First-principles data

RuMo5Cu2 [P-6m2], on the lattice of RuCo5Cu2 by PBEsol → mean nearest-neighbour (NN) spacing 2.435 Å, mean distance between the molybdenum site and the 12 closest atoms 2.539 Å
Ba₃As₂O₈ [R-3m], on the lattice of Ba3Nb2O8 by TASK → theoretical Eg 5.96 eV
K2LiSb [Cmcm] by r2SCAN → lowest zone-center optical phonon frequency (negative if imaginary) 62.03 cm^-1
Au₂GaSe₃ [Cc], on the lattice of Au2GaTe3 by r2SCAN → theoretical Eg 0.00 eV
Ga2TeSe [P-6m2], P-6m2 order with 0% unlike pairs by evGW@r2SCAN → theoretical Eg 1.54 eV; vs experiment: GaTe0.5Se0.5 (alloy, monoclinic, C2/m): band gap 1.8 eV (nanostructure, photoluminescence)
Cu2HgSiS4 [I-42m], at 6 GPa by r2SCAN+D3(BJ) → theoretical direct band gap 0.995 eV
Nb₂W₅ [R-3m] by MACE-MPA-0 (machine-learned potential) → lowest zone-center optical phonon frequency (negative if imaginary) 134.9 cm^-1
Ba₂UP₂O₁₀ [C2/m] by HLE16 (remark: doubtful) → hole effective mass mh* harmonically averaged over directions 4.496 m_0
Pt₃Si₄ [C2/m] by RPA@r2SCAN (remark: doubtful: it includes the strain energy of another functional's geometry) → formation energy -0.45 eV/atom
GdCuSTe [R-3m], -1% uniaxial strain along [0001] by PBEsol → atomic volume 23.0 A^3/atom
SbInO₃ [Cm] by PBEsol (remark: doubtful: it relaxed to a cell whose proportions differ from the given one's by over 8%) → conduction-band effective mass 0.44 m_0
SnGeSeTe [R3m], +1% uniaxial strain along [0001] by r2SCAN+rVV10 → lattice constant a 4.180 Å, lattice constant c 43.52 Å, mass per unit volume 6.020 g/cc, mean nearest-neighbour (NN) spacing 2.833 Å, minimum first-shell coordination distance d_min of Te 2.831 Å, distance from tellurium to the furthest atom in its first coordination sphere 3.350 Å